DFT results

* LiPt (P-6m2), (11-20) surface, 5.5 Å film: GGA-PBEsol computed band gap 0.0 eV
* GeS2, neutral Ge-on-S antisite in a sheet, 36-atom cell, S-rich: PBE+D3(BJ) (remark: doubtful: it includes the strain energy of another functional's geometry) defect formation energy 1.8 eV
* GaAlN2 (gallium aluminum nitride) (Cm), substitutional Cd on the Al site (Cd_Al) (site 2 of 3), 1 in 9: WC computed HOMO-LUMO gap 0.000 eV
* In5GaTe2Se4 (Cm), sheet, 2 layers: r2SCAN+rVV10 (remark: doubtful) electron affinity 4.6 eV
* W2MoO9 (tungsten molybdenum oxide) (Cmmm): GGA-PBE lattice parameter a 7.460 Å, b 12.89 Å, unit cell dimension c 3.829 Å, ρ 5.480 g/cm^3, average nearest-neighbor distance 1.915 Å, mean bond length at the W site for 6-fold coordination 1.918 Å
* (110) fct FePt surface, 7.6 Å film: GGA-PBEsol surface energy σ 2.6 J m-2
* GaAl4Sb5 (gallium aluminum antimonide) (Imm2), (100) surface plane, 8.7 Å film: GGA-PBEsol surface energy σ 0.6 J m-2
* Hf3S5Se (P3m1), neutral Hf vacancy (V_Hf) (site 2 of 3), 36-atom cell, from the pure elements: r²SCAN (remark: doubtful: it includes the strain energy of another functional's geometry) defect formation energy 9.8 eV
* HfMoCN (P3m1), (11-20) surface, 8.8 Å film: GGA-PBE workfunction 3.9 eV
* Cd4YZn11O16 (cadmium yttrium zinc oxide) (P1): GGA-PBE lattice parameter a 6.433 Å, b 6.796 Å, unit cell dimension c 10.56 Å
* HfSiC2 (R3m), neutral Hf vacancy (V_Hf), 28-atom cell: TASK total magnetization of the cell 2 μB, maximum site-projected spin moment 0.290 μB
* (110) MoSi2-type Ti2Pd surface (I4/mmm), 11.0 Å film: GGA-PBE computed band gap 0.0 eV
* cubic SrTiO3, neutral Ti-on-Sr antisite defect (Ti_Sr), 40-atom cell, from the pure elements: GGA-PBE defect formation energy 4.8 eV
* BaTiO3 (barium titanium oxide) (Pmm2), substitutional Nb on the Ti site (Nb_Ti), under -1% of biaxial strain in the (100) plane, 25% Nb: r²SCAN (remark: doubtful) total magnetization of the cell 0.250 μB, maximum site-projected spin moment 0.049 μB
* ZrTiVN3 (P3m1), (11-20) surface, 6.1 Å film: GGA-PBE (remark: doubtful: it includes the strain energy of another functional's geometry) surface energy σ 2.3 J m-2
* SrCa4S5 (strontium calcium sulfide) (R-3m), (11-20) surface plane, 4.0 Å film: GGA-PBEsol electron affinity 2.0 eV
* ε-FeSi-type NiSi: WC (remark: doubtful: it includes the strain energy of another functional's geometry) enthalpy of formation -0.5 eV/atom [measured: NiSi (Pnma): formation enthalpy -20.6 kcal/mol, or -0.447 eV/atom (298 K)]
* Mn2SSe (R-3m), substitutional Sb on the Se site (Sb_Se), 1 in 7: r²SCAN (remark: doubtful: it includes the strain energy of another functional's geometry) substitution energy E_sub 3.7 eV
* CoNi4Si10 (cobalt nickel silicide) (C2/m), (001) surface plane, 8.1 Å film: GGA-PBE workfunction 5.0 eV
* InSn (P4/mmm), (110) surface, 7.0 Å film: r²SCAN D(E) averaged from about 0.2 eV below to about 0.2 eV above E_F 0.435 states/eV per atom
* wurtzite BP (P63mc), (10-10) surface, 13.8 Å film: DFT-LDA electron affinity 4.7 eV
* InGaAl2O6 (R3), neutral H interstitial, 40-atom cell, from the pure elements: SevenNet-l3i5 (machine-learned potential) defect formation energy 1.6 eV
* RbKAs2F12 (P-1), substitutional Si on the As site (Si_As), 1 in 4: r²SCAN (remark: doubtful: it includes the strain energy of another functional's geometry) substitution energy E_sub -2.1 eV
* HfZrN2 (hafnium zirconium nitride) (P4/mmm): GGA-PBE (remark: without LO-TO splitting) highest optical phonon frequency at Γ 499 cm-1
* BaGe2 (barium germanide) (Fddd): PET-OMat-S (machine-learned potential) volume per atom 29 Å3/atom [measured: BaGe2 (I41/amd): volume 27.93 Å³/atom (diffraction)]
* GeSiO4 (C2), substitutional N on the O site (N_O) (site 2 of 5), 4.17% N: PBE+D3(BJ) total magnetization of the cell 1 μB, maximum site-projected spin moment 0.526 μB
* (010) MgGeAs2 surface (Pna21), 8.4 Å film: SCAN electron affinity 4.2 eV
* In6Se3Te2S, 2D sheet: HSE06@PBE (remark: doubtful) electron affinity 3.8 eV
* Bi2Se3 (bismuth selenide) (Pnma), (010) surface plane, 4.1 Å film: DFT-LDA ionization potential (IP) 5.5 eV
* Pb4SnS2Te3 (R-3m): MACE-MPA-0 (machine-learned potential) enthalpy of formation -0.4 eV/atom
* (101) tetragonal WSi2 surface, 5.9 Å film: GGA-PBEsol workfunction 5.1 eV [measured: WSi2 (I4/mmm): work function 4.7 eV (approximate mid-value of reported values)]
* Os3RuP8 (osmium ruthenium phosphide) (C2/m): PET-OMat-S (machine-learned potential) enthalpy of formation -0.5 eV/atom